DFT results

Within DFT-r2SCAN, MoNi in #123 is found to have a formation energy of 0.1 eV/atom. Ti4SeS in P-6m2 was studied in DFT-HSE06 (remark: doubtful: it includes the strain energy of another functional's geometry), where its formation energy equals -1.0 eV/atom. Within PET-OMat-S+D3(BJ) (machine-learned potential), CaCdSe2 in R-3m is found to have a formation energy of -1.3 eV/atom. Within SevenNet-0 (machine-learned potential), ZnAlInO4 in #74 is found to have a formation energy of -2.0 eV/atom. Within MACE-MPA-0 (machine-learned potential), Ta2SiP3 in #115 is found to have a formation energy of -0.6 eV/atom. Within DFT-PBEsol, ScIn2GaN4 in #25 is found to have a formation energy of -0.4 eV/atom. Ta2Al3Sn in #69 was studied in RPA@r²SCAN, where its formation energy equals 0.0 eV/atom. LiLu2O3H in Immm was studied in MACE-MPA-0 (machine-learned potential), where its formation energy equals -2.7 eV/atom. Within DFT-r2SCAN, Ba2Mg2P2O in #139 is found to have a formation energy of -1.6 eV/atom. Sc3Pt2Zn in #123 was studied in DFT (LDA), where its formation energy equals -1.0 eV/atom. Y2SiGeO7 in #11 was studied in SOGGA11 (remark: doubtful: it includes the strain energy of another functional's geometry), where its formation energy equals -2.6 eV/atom. Within DFT-PBEsol, TiRh in P2/m is found to have a formation energy of -0.8 eV/atom. When TiRh (phase not stated) is measured, the formation enthalpy is -143 kJ/mol (calorimetry at 1400 K, high-temperature mixing calorimetry). Within r²SCAN+SOC, Ba2HgAuAs2 in P-6m2 is found to have a formation energy of -0.9 eV/atom. LaNi3ZnAl in #10 was studied in DFT (LDA) (remark: doubtful: it includes the strain energy of another functional's geometry), where its formation energy equals -0.4 eV/atom. Ca2Zn3S5 in R3m was studied in DFT-r2SCAN, where its formation energy equals -1.4 eV/atom. Ta2TiMo3 in #123 was studied in DFT (LDA) (remark: doubtful: it includes the strain energy of another functional's geometry), where its formation energy equals -0.1 eV/atom. Within DFT-PBEsol, Rh3Pt3Au2Zn4 in #139 is found to have a formation energy of -0.3 eV/atom. Within DFT-PBEsol, Mg2Cu in #194 is found to have a formation energy of 0.0 eV/atom. Experiment gives Mg2Cu (Fddd) a formation enthalpy of -29 kJ/mol (by calorimetry). Ba2LaTaO6 in #14 was studied in DFT-PBEsol, where its formation energy equals -3.2 eV/atom. Within SCAN+rVV10, Ca2Ge4AsP3 in #6 (remark: doubtful: it includes the strain energy of another functional's geometry) is found to have a formation energy of -0.5 eV/atom. Within TM, Cu4Zn2SiGeSe5S3 in #1 (remark: doubtful: it includes the strain energy of another functional's geometry) is found to have a formation energy of -0.4 eV/atom. Within DFT-r2SCAN, Sn2CSi in #187 is found to have a formation energy of 0.7 eV/atom. Within DFT-HSE06, Mg2Zn3O5 in #8 is found to have a formation energy of -2.0 eV/atom. KYTe2 in P-3m1 was studied in DFT-r2SCAN, where its formation energy equals -1.7 eV/atom. Within rMS-RPBEl, Be4TeO3 in #215 is found to have a formation energy of -1.3 eV/atom. Within DFT-PBEsol, TiRhAs in P-62m is found to have a formation energy of -0.9 eV/atom. Within DFT-PBEsol, Cu2InGaO4 in P2/m is found to have a formation energy of -1.3 eV/atom. Na3Au3H4F2 in #8 was studied in vdW-DF2, where its formation energy equals -1.0 eV/atom. Within DFT-HSE06, Si7C in #25 is found to have a formation energy of 0.1 eV/atom. Ca2PI in #166 was studied in DFT (LDA), where its formation energy equals -1.6 eV/atom. Within DFT-HSE06, Mg6IrRh2 in #164 is found to have a formation energy of -0.4 eV/atom. hafnium orthosilicate in #186 was studied in DFT-r2SCAN (remark: doubtful: two programs disagree under PBEsol), where its formation energy equals -3.3 eV/atom. In the lab, HfSiO4 (I41/amd) shows a formation enthalpy of -2050 kJ/mol, or -3.542 eV/atom (powder, 298 K, drop solution calorimetry).